{"compound": "Ga2AlPAs2 (11-20) surface", "space_group": "P3m1", "system": "6.0 Å thick film", "method": "HSE06@PBE", "electron affinity [eV]": 4.65}
{"compound": "hexagonal cadmium sulfide (10-10) surface", "system": "18.1 Å thick film", "method": "GGA-PBE", "electron affinity [eV]": 4.66, "expt.": "CdS (P63mc): electron affinity = 4.5 eV (n-type)"}
{"compound": "K2AgTaS4 (010) surface", "space_group": "Fddd", "system": "6.8 Å thick film", "method": "LAK", "electron affinity [eV]": 2.42}
{"compound": "gamma-gallium selenide", "system": "two-dimensional (2D) nanosheet, 1-layer", "method": "vdW-DF", "electron affinity [eV]": 3.77, "expt.": "GaSe (phase not stated): electron affinity = 3.35 eV"}
{"compound": "CdTe (cadmium telluride)", "system": "(110) surface plane, 4.7 Å thick film", "method": "GGA-PBE", "electron affinity [eV]": 3.46, "expt.": "CdTe (F-43m): electron affinity = 4.5 eV (300 K)"}
{"compound": "BaZrO3", "space_group": "I4/mcm", "system": "(100) surface, 11.9 Å film", "method": "r²SCAN", "electron affinity [eV]": 2.12}
{"compound": "Al3P2As (010) surface", "space_group": "Imm2", "system": "17.6 Å thick film", "method": "GGA-PBE", "electron affinity [eV]": 4.47}
{"compound": "4H-SnS2", "space_group": "P63mc", "system": "sheet, 1 layer", "method": "rSCAN", "electron affinity [eV]": 5.19, "expt.": "SnS2 (P-3m1): electron affinity = 4.16 eV (single crystal, 300 K, slight surface contamination, possible band bending, XPS and IPES)"}
{"compound": "SnSSe", "space_group": "P2/m", "system": "two-dimensional (2D) nanosheet, 2 layers thick", "method": "r²SCAN+D3(BJ)", "electron affinity [eV]": 5.33}
{"compound": "AgHF2 (silver bifluoride)", "space_group": "R-3m", "system": "(10-10) surface plane, 8.9 Å thick film", "method": "GGA-PBE", "electron affinity [eV]": 5.41}
{"compound": "monoclinic hafnium oxide (010) surface", "system": "5.2 Å thick film", "method": "GGA-PBE", "electron affinity [eV]": 1.38, "expt.": "HfO2 (phase not stated): electron affinity = 2.7 eV"}
{"compound": "MgHg4S5", "space_group": "R3m", "system": "(11-20) surface, 6.3 Å film", "method": "GGA-PBE", "electron affinity [eV]": 4.54}
{"compound": "α-tin selenide", "system": "two-dimensional (2D) nanosheet, 2 layers thick", "method": "LDA", "electron affinity [eV]": 3.83, "expt.": "SnSe (orthorhombic (GeS-type, Pnma)): electron affinity = 4.03 eV ((100) face, photoemission plus optical absorption)"}
{"compound": "LaSi2NbO8", "space_group": "I-4m2", "system": "(100) surface, 6.9 Å film", "method": "r²SCAN", "electron affinity [eV]": 4.60}
{"compound": "ordered PbS0.5Se0.5 (11-20) surface", "space_group": "R-3m", "system": "8.5 Å thick film", "method": "WC", "electron affinity [eV]": 3.54}
{"compound": "HgSnCO (11-20) surface", "space_group": "R3m", "system": "7.2 Å thick film", "method": "r²SCAN", "electron affinity [eV]": 4.65}